Computed values

intermetallic MgAg<sub>2</sub> (Immm, orthorhombic) (-1.5% uniaxial strain along [001]) was studied in r2SCAN meta-GGA, where its lowest Γ-point phonon frequency excluding acoustic modes (imaginary reported as negative) equals 103.9 cm^-1.
the manganese telluride Mn<sub>2</sub>Te<sub>3</sub> (R-3c, rhombohedral) was studied in HSE06 hybrid DFT, where its highest spin magnetic moment among all atomic sites equals 3.903 Bohr magnetons.
Sn<sub>5</sub>Ge<sub>4</sub>C (R3m, rhombohedral) was studied in SevenNet-l3i5 (machine-learned potential), where its elastic modulus C<sub>44</sub> equals 16.04 GPa.
HfSSe (C2/m, monoclinic) was studied in rev-vdW-DF2, where its lowest Γ-point phonon frequency excluding acoustic modes (imaginary reported as negative) equals 58.19 cm^-1.
Within GGA-PBE, tetragonal ZrOS (P4/nmm) (-2% uniaxial strain along [110]) (remark: without LO-TO splitting) is found to have a highest optical phonon frequency at Γ of 579 cm^-1.
Within GGA-PBE, the lutetium yttrium nickel silicide LuYNi<sub>4</sub>Si<sub>4</sub> (C2/m, monoclinic) is found to have an atomic volume of 14.8 Å^3/atom.
SnGeS<sub>2</sub> (Pmc2<sub>1</sub>, orthorhombic) was studied in rev-vdW-DF2, where its D<sub>calc</sub> equals 4.683 g/cc and its average nearest-neighbor distance ⟨d<sub>NN</sub>⟩ equals 2.499 Å.
Ga6Se5S (Cm) was studied in r²SCAN+D3(BJ) (remark: doubtful), where its effective mass of electrons equals 0.17 m_e.
Within vdW-DF-C09, the tantalum telluride TaTe<sub>2</sub> (P6<sub>3</sub>/mmc, hexagonal) is found to have an atomic volume of 26.6 Å^3/atom. In the lab, TaTe2 (C2/m) shows a volume of 26.32 Å³/atom (diffraction).
Within r²SCAN+D4, the bismuth sulfide BiS<sub>2</sub> (P6<sub>3</sub>/mmc, hexagonal) is found to have a near-Fermi-level density of states (DOS, window half-width ≈ 0.2 eV) of 0.851 states/eV per atom and a relative energy vs. the C2/m polymorph of 429.7 meV/atom.
CuVCl<sub>2</sub>F (C2/m, monoclinic) was studied in GGA-PBEsol (remark: doubtful: it relaxed to a cell whose proportions differ from the given one's by over 8%), where its computed E<sub>gap</sub> equals 0.23 eV.
Within GGA-PBEsol, Ga3Al3N5As (Cm) is found to have a computed E<sub>gap</sub> of 0.00 eV.
Within SCAN, In6AlAs4Sb3 (R3m) (+2% biaxial strain in the (0001) plane) is found to have an E(ε) − E(0) of 7.205 meV/atom and a direction-averaged in-plane stress σ<sub>ip</sub> (positive for tension) of 2.069 GPa.
Within HSE06@PBE, the yttrium aluminum gallium oxide Y<sub>2</sub>AlGaO<sub>6</sub> (R3, rhombohedral) is found to have a computed E<sub>gap</sub> of 5.07 eV.
Within GGA-PBE, chalcopyrite InCuS<sub>2</sub> is found to have an atomic volume of 21.9 Å^3/atom. In the lab, InCuS2 (I-42d) shows a volume of 21.04 Å³/atom (diffraction).
Within GGA-PBE, the zinc cadmium tin oxide ZnCdSn<sub>2</sub>O<sub>6</sub> (R3, rhombohedral) is found to have a hole effective mass (harmonic mean over directions) of 2.681 m_e.